Computed values

Calculations on ZnO [R3m] with r²SCAN yield an average volume per atom of 11.9 Å³ per atom. In experiments on ZnO (P63mc), the volume is 11.90 Å³/atom (298 K, diffraction).

With rSCAN, we obtain for IrIn2BiO8 [Cmmm] a largest local magnetic moment (spin contribution) of 1.141 μB.

With HSE06, we obtain for Be₂Si₂P₃As [P1] (P1-ordered, unlike-pair fraction 58%) a ΔEf of -0.37 eV per atom.

Calculations on Hf₃TaC₄ [Pm-3m] with GGA-PBEsol yield a ΔEf of -0.97 eV per atom.

Calculations on Hf₅SSe₉ [P3m1] with r2SCAN+D3(BJ) yield a lattice parameter along the a axis of 3.739 Å, a lattice parameter c of 30.88 Å, a ρ of 7.263 g/cm³ and a mean nearest-neighbor separation of 2.650 Å.

With MS0, we obtain for MgCdCu₃Sn [P6₃mc] a ΔEf of -0.11 eV per atom.

Calculations on PtCu₃Al [Imm2] with MACE-MPA-0 (machine-learned potential) yield a ΔEf of -0.35 eV per atom.

With GGA-PBEsol, we obtain for PtPdSi₂ [P2₁/m] an electronic DOS in a window of about ±0.2 eV centered on the Fermi energy of 0.238 states/eV per atom.

With HSE06, we obtain for Sc₃Ga₂Al₂N₇ [R3m] (+1.2% uniaxial strain parallel to [11-20]) a computed band gap Eg of 1.79 eV.

With HSE06+D3(BJ), we obtain for XeF₃ [P2₁/c] a computed minimum direct band gap of 4.767 eV.

With PET-OMat-S (machine-learned potential), we obtain for CoRh₃Sb₄S₄ [R3] a ΔEf of -0.51 eV per atom.

Calculations on RhPd8 [I4/mmm] with GGA-PBEsol yield an electronic DOS in a window of about ±0.2 eV centered on the Fermi energy of 2.156 states/eV per atom.

With HSE06+D3, we obtain for Ti₃Br₂Cl₄ [P3m1] a computed minimum direct band gap of 0.916 eV.

Calculations on TiSe₂ [R-3m] with TPSS yield an electronic DOS in a window of about ±0.2 eV centered on the Fermi energy of 0.270 states/eV per atom and an average Fermi velocity of 3.733 10⁵ m/s.

With HSE06, we obtain for beta-SnS [Cmcm] (+1.6% uniaxial strain parallel to [010]) a photon energy at which the absorption coefficient reaches 10 μm⁻¹ of 1.803 eV, a reflectance at 589 nm of 46.00 %, an index of refraction at 589 nm of 4.955, a k (589 nm) of 1.115, an index of refraction at 193 nm of 1.420 and a k (193 nm) of 2.040. In the lab, unstrained SnS (orthorhombic) shows a refractive index of 3.6 (single crystal, infrared, extrapolated to zero wavelength, excluding lattice and free-carrier parts, infrared reflection).

With M11, we obtain for SiO2 [P21/c] (remark: doubtful: the k-mesh, or the interpolation on it, may be too coarse) a computed band gap Eg of 15.28 eV. In the lab, SiO2 (hexagonal, P3121) shows a band gap of 8.9 eV (direct).